Calculated properties

1. TiWO5 (titanium tungsten oxide) (space group Pmn21, orthorhombic): DFT (PBE) ΔEf -2.50 eV per atom
2. TiNbRu2 intermetallic (space group P4/mmm, tetragonal): PET-OMat-S (machine-learned potential) ΔEf -0.46 eV per atom
3. Au5HgSbO6 (space group P-31c, trigonal): SevenNet-0 (machine-learned potential) ΔEf -0.33 eV per atom
4. cubic LaCrO3: LAK (remark: not the ground state; doubtful: it includes the strain energy of another functional's geometry) ΔEf -3.17 eV per atom; vs lab value: LaCrO3 (Pnma): formation enthalpy = -1536 kJ/mol (298.15 K, from solid-state cell emf measured at 875-1175 K)
5. Ta3C2Si (space group P-3m1): PET-OMAD-S (machine-learned potential) ΔEf -0.55 eV per atom
6. In4Ga3As7 (indium gallium arsenide) (space group R3m, rhombohedral): PET-OMat-S (machine-learned potential) ΔEf -0.25 eV per atom
7. ordered In0.5Ga2.5P2 (space group R3m, rhombohedral): SevenNet-0 (machine-learned potential) ΔEf -0.28 eV per atom
8. LaLuO3 (lanthanum lutetium oxide) (space group P3m1, trigonal): DFT (PBE) ΔEf -3.43 eV per atom